hcp Cd (P63/mmc), at 1.5 GPa
functional: HSE06
volume: 22 Å^3/atom
measured: Cd (P63/mmc) at ambient pressure: volume 21.59 Å³/atom (diffraction)

AsPSe8Y2 (C2, #5)
functional: rVV10
lowest Γ-point phonon frequency excluding acoustic modes (imaginary reported as negative): 41.02 1/cm